Calculated properties

With PBEsol, we obtain for monoclinic Ge1 O8 Si3 in C2/m, #12 (+0.5% isotropic strain within the (100) plane) an average volume per atom of 8.3 A^3/atom.
With PBE, we obtain for cubic Au1 Cu4 Y1 in F-43m, #216 (biaxially strained by +4.5% in the (001) plane, cell otherwise fixed) a N(E) within ~0.2 eV of EF of 0.576 states/eV per atom, an E_strained − E_unstrained of 40.46 meV atom⁻¹ and an average in-plane stress (σxx + σyy)/2 (tensile > 0) of 8.765 GPa.
With LDA, we obtain for Mo2Se3Te in P3m1 (-1% biaxial strain in the (0001) plane) a calculated minimum direct energy gap of 1.199 eV. Experimentally, Mo2Se3Te (alloy, P63/mmc) has an optical gap of 1.42 eV (1 layer, photoluminescence peak).
With PBE, we obtain for hexagonal Hf1 O2 in P6422, #181 (under 2 GPa) (remark: doubtful) an average volume per atom of 20.0 A^3/atom. Experimentally, Hf1 O2 (P21/c) at ambient pressure has a volume of 11.53 Å³/atom (diffraction).
Calculations on rhombohedral In1 Sb1 Se2 Te1 in R3m, #160 (constrained to the BiSbSe2Te lattice) with PBE+D3(BJ) yield a mean nearest-neighbour distance of 2.845 Å and a ⟨dNN⟩ (In site, 6-fold coordination) of 2.927 Å.
Calculations on GeNiSi in F-43m (+2% biaxial strain in the (001) plane) with PBE yield a N(E) within ~0.2 eV of EF of 0.354 states/eV per atom, a mean Fermi speed of 7.414 10⁵ m/s, an E_strained − E_unstrained of 5.411 meV atom⁻¹ and an average in-plane stress (σxx + σyy)/2 (tensile > 0) of 2.765 GPa.
Calculations on trigonal Mo1 S4 W1 in P-3m1, #164 (biaxially strained by +1.5% in the (0001) plane, cell otherwise fixed) with PBE+D3(BJ) yield an electron effective mass of 0.65 m0.
Calculations on orthorhombic F2 Pb1 in P212121, #19 (under +6.75% shear between [100] and [010]) with B3LYP yield a calculated band-gap energy of 5.80 eV. When unstrained F2 Pb1 (CaF2 type, Fm-3m) is measured, the band gap is 5.0 eV (approximate).
With PBE, we obtain for orthorhombic Lu3 Mn2 Si3 in Cmcm, #63 a cell length a of 4.080 Å, a lattice constant b of 10.50 Å and a lattice parameter c of 13.48 Å.
With PBEsol, we obtain for monoclinic Lu1 O7 Sc1 Si2 in C2, #5 (+2.4% isotropic strain within the (100) plane) a cell length a of 6.508 Å, a lattice constant b of 8.837 Å, a lattice parameter c of 4.813 Å, a density of 4.781 g/cm3, a mean nearest-neighbour distance of 1.735 Å and a minimum first-shell distance around Sc of 2.113 Å.
With PET-MAD-S 1.6 (machine-learned potential), we obtain for rhombohedral Cd4 Hg3 Se1 Te6 in R3m, #160 an average volume per atom of 34.4 A^3/atom.
With PBE, we obtain for rhombohedral Ca2 Mg1 O6 Zn3 in R3, #146 (-3% isotropic strain within the (0001) plane) an average volume per atom of 13.5 A^3/atom.
With PBE, we obtain for rhombohedral Hf1 O10 Zr4 in R-3m, #166 (under 9 GPa) an electron effective mass of 0.84 m0.
Calculations on monoclinic As1 Lu1 Sb1 in C2, #5 ([010] axis strained uniaxially by -1.5%) with PBEsol yield a first-shell As bond distance (max.) of 3.200 Å and a mean lateral strain ε_lat of 0.392 %.
Calculations on orthorhombic O13 Pb4 Sb2 Zr2 in Imm2, #44 ([100] axis strained uniaxially by -1.2%) with r2SCAN yield an average volume per atom of 14.5 A^3/atom.
Calculations on monoclinic Cd2 N4 W1 Zn1 in Pc, #7 (+1.5% isotropic strain within the (001) plane) with PBE0@PBE yield a calculated minimum direct energy gap of 3.233 eV.